The (010) surface of IrP2 (P21/c) (8.7 Å film) was studied in HSE06, where its computed band gap equals 0.00 eV. As measured, bulk IrP2 (arsenopyrite, P21/c) has an optical gap of 1.1 eV (single crystal, 295 K, contains 0.24 wt% Sn and 0.006 wt% Cu, optical absorption). Zr₂MoAu (P4/mmm) was studied in PBEsol, where its computed band gap equals 0.00 eV. Within HSE06, a (100) film of BaSrAu₄ (thickness ≈ 7 Å, indexed as {11-20} in the underlying hexagonal cell, Ag substituted for the outermost Au) is found to have a computed band gap of 0.00 eV. Within SCAN+rVV10, HfSeHI (R3m) is found to have a computed band gap of 2.04 eV. Within PBEsol, the (001) face of gamma-MnO₂ (C2/m) (15.0 Å thin film) (remark: not the ground state; doubtful: the gap is so narrow that the bands may be crossed or inverted) is found to have a computed band gap of 0.02 eV. Measurements on bulk MnO2 (P42/mnm) find a band gap of 0.26 eV (powder). The (001) face of LaNiGe₂ (Cmcm) (4.2 Å thin film) was studied in PBEsol+DMFT, where its computed band gap equals 0.00 eV. Within r2SCAN+SOC, K₃Na₂I₅ (Immm) is found to have a computed band gap of 4.05 eV. Within HSE06, the (10-10) face of Sc₄AgCu₂Ga (R-3m) (4.0 Å thin film) is found to have a computed band gap of 0.00 eV. SiGeBi2Te6 (P31m) was studied in r2SCAN, where its computed band gap equals 0.78 eV. The (100) surface of Ti2Se (C2/m) (13.7 Å film) was studied in mBEEF, where its computed band gap equals 0.00 eV. Within HSE06, TiS (P-6m2) is found to have a computed band gap of 0.00 eV. The (010) face of Sr₂Ni₂As₂N (C2/m) (5.9 Å thin film) was studied in HSEsol, where its computed band gap equals 0.00 eV. Within HSE06+D3, a sheet of In2SeS (P63mc) (2 layers) is found to have a computed band gap of 2.10 eV. Within BEEF-vdW, the (010) face of Hf₃TaNb₂C₆ (C2/m) (14.4 Å thin film) is found to have a computed band gap of 0.00 eV. The (10-10) face of KLi₂AsBr₆ (R-3) (7.7 Å thin film) was studied in HSE03, where its computed band gap equals 2.07 eV. Hf₅ZrRu₆ (Cmmm) was studied in GAM, where its computed band gap equals 0.00 eV. A sheet of Al₂Si₂P₃Br₃ (P31m) (number of layers: 3) was studied in GW (G0W0@r2SCAN), where its computed band gap equals 3.30 eV. Within HISS, a (100) film of Pd₇In (thickness ≈ 8 Å, Mg substituted for the outermost In) is found to have a computed band gap of 0.00 eV. CaRh₂Si₂ (I4/mmm) was studied in PBEsol+DMFT, where its computed band gap equals 0.00 eV. Within r2SCAN, a (110) film of BeSnSb₂ (thickness: approx. 11 Å, indexing: ordered cell) is found to have a computed band gap of 0.00 eV. Within HSE06+D3, a sheet of MgI₂ (P3m1) (number of layers: 2) is found to have a computed band gap of 4.54 eV. ScIrGa₂ (Cmcm) was studied in r2SCAN, where its computed band gap equals 0.00 eV. Within PBEsol+D3(BJ), the (110) surface of Rb2HgO2 (I4/mmm) (11.6 Å film) is found to have a computed band gap of 2.12 eV. The (001) surface of NiGe (P4/nmm) (9.6 Å film) was studied in HSE06, where its computed band gap equals 0.00 eV. Within LDA, Cs₂Sb (Pnma) (remark: doubtful: the gap is so narrow that the bands may be crossed or inverted) is found to have a computed band gap of 0.08 eV. Within r2SCAN, the (100) face of Ga₅As₄Sb (I-4m2) (8.1 Å thin film) is found to have a computed band gap of 1.02 eV. A (11-20) film of NaTiS₂ (thickness ≈ 10 Å, Ag substituted for the outermost Na) was studied in PBEsol, where its computed band gap equals 0.00 eV. Within HSE06, a (001) film of TiPdP (ca. 11 Å thick, in the ordered crystal's own setting, outermost Ti sites occupied by V) is found to have a computed band gap of 0.00 eV. Within r2SCAN, the (100) face of HfZrN₂ (Pmmn) (14.1 Å thin film) is found to have a computed band gap of 0.00 eV. Within mBJ, CuBS₂ (I-42d) is found to have a computed band gap of 2.29 eV. When it is measured, the optical gap is 3.61 eV (at an unstated temperature, by diffuse reflectance, on a powder). Within sX-LDA, BaSrLa₂N₂Se₂ (Pc) is found to have a computed band gap of 1.78 eV. Ge₂SbPTe₆ (Pm) was studied in revTPSS, where its computed band gap equals 0.00 eV.